Compound & Symmetry & System & Method & Remark & Result & measured \\
\hline
Bi₂Te₃ (dibismuth tritelluride) & R3̄m & under biaxial strain of -2.25% in the (0001) plane & PET-OMAD-S+D3(BJ) (machine-learned potential) & - & energy relative to the unstrained cell 5.015 meV/atom; mean in-plane stress, positive in tension -1.165 GPa & - \\
Ca₃PI₃ & Pm3̄m & - & PET-MAD-S 1.6 (machine-learned potential) & - & lowest optical phonon at the zone centre (negative if imaginary) 28.99 cm⁻¹ & - \\
GeSi₂O₆ & C2 & - & RPBE & - & volume 14 Å³ per atom & - \\
Mn2Fe2PtNi3 & Amm2 & -0.5% uniaxial strain along [100] & GGA-PBEsol & - & longest distance from Mn to its first shell of neighbours 2.650 Å; mean transverse strain 0.076 % & - \\
V₂NdBaO₅ & P4/mmm & - & PET-OMat-S (machine-learned potential) & - & shear modulus (Hill average) 63.05 GPa; Young's modulus (Hill average) 162.8 GPa; elastic constant C11 233.5 GPa; elastic constant C12 143.1 GPa; elastic constant C13 70.89 GPa; elastic constant C33 171.5 GPa & - \\
VSi & Fm3̄m & - & r²SCAN & - & formation energy 0.0 eV per atom & - \\
ilmenite silver metaantimonate & R3̄ & - & GGA-PBE & - & lattice constant a 5.419 Å; lattice constant c 16.98 Å; density 6.405 g/cm³; mean distance to the nearest neighbour 2.100 Å & a = 5.327 Å (powder, X-ray diffraction) \\
Mg2SbSe2 & P63/mmc & - & r2SCAN+D3(BJ) & - & density 4.380 g/cm³; mean distance to the nearest neighbour 2.644 Å; lattice constant a 4.107 Å; lattice constant c 17.05 Å; mean distance from the Se site to its 3 nearest neighbours 2.519 Å & - \\
AlInSc₅N₇ & Cm & - & r²SCAN & - & formation energy -1.7 eV per atom & - \\
wurtzite aluminium nitride & P6₃mc & uniaxial strain ∥ [11̄00]: -0.5% & GW (G₀W₀@PBE) & - & calculated smallest direct gap 5.690 eV & unstrained AlN (wurtzite, P63mc): band gap 6.2 eV (298 K) \\
Au2PtSn & Fm-3m & - & SevenNet-0 (machine-learned potential) & - & lowest optical phonon at the zone centre (negative if imaginary) 38.22 cm⁻¹ & - \\
TaNbP2 & C2 & C2 order & TPSS & doubtful: it includes the strain energy of another functional's geometry & energy relative to the Pc order with 38% unlike pairs -0.086 meV/atom & - \\
MoW₂O₉ & Cmmm & - & PW91 & - & volume 15 Å³ per atom & - \\
Pd₂Pt₃Fe & Pmmm & - & WC & - & largest spin moment on one atom 3.173 μB & - \\
Ag₂Mg & Cmcm & - & WC & doubtful: it relaxed to a cell whose proportions differ from the given one's by over 8% & calculated band gap 0.0 eV & - \\
VZr₂N₃ & C2/m & under biaxial strain of +1% in the (001) plane & GGA-PBEsol & - & volume 11 Å³ per atom & - \\
As₅SbSe₄Te₅ & Cm & - & SCAN & doubtful: it includes the strain energy of another functional's geometry & formation energy 0.0 eV per atom & - \\
ordered LiTa₀.₅Nb₀.₅O₃ & R3̄ & - & PBE0@PBE & - & calculated band gap 5.4 eV & - \\
Mg2STe & P4/mmm & - & r²SCAN & - & volume 22 Å³ per atom & - \\
AuNi₇ & Fm3̄m & - & GGA-PBEsol & without LO-TO splitting & highest zone-center phonon frequency 310 cm⁻¹ & - \\
ordered InP₀.₂₅As₀.₇₅ & Pmm2 & under biaxial strain of +2.4% in the (001) plane & PET-OMat-S (machine-learned potential) & - & lowest optical phonon at the zone centre (negative if imaginary) 52.20 cm⁻¹ & - \\
LuNi₂B₂C (lutetium nickel borocarbide) & I4/mmm & uniaxial strain ∥ [110]: +1.5% & GGA-PBEsol & - & mean transverse strain -0.377 % & - \\
AlCuAsCl & R3m & under biaxial strain of -1.2% in the (0001) plane & HSE03 & - & calculated band gap 2.0 eV & - \\
KVS2 & R3m & - & SevenNet-0 (machine-learned potential) & - & elastic constant C44 24.59 GPa; Poisson's ratio (Hill average) 0.309; longitudinal speed of sound in a polycrystal 5.128 km/s; transverse speed of sound in a polycrystal 2.698 km/s; elastic Debye temperature 326.4 K & - \\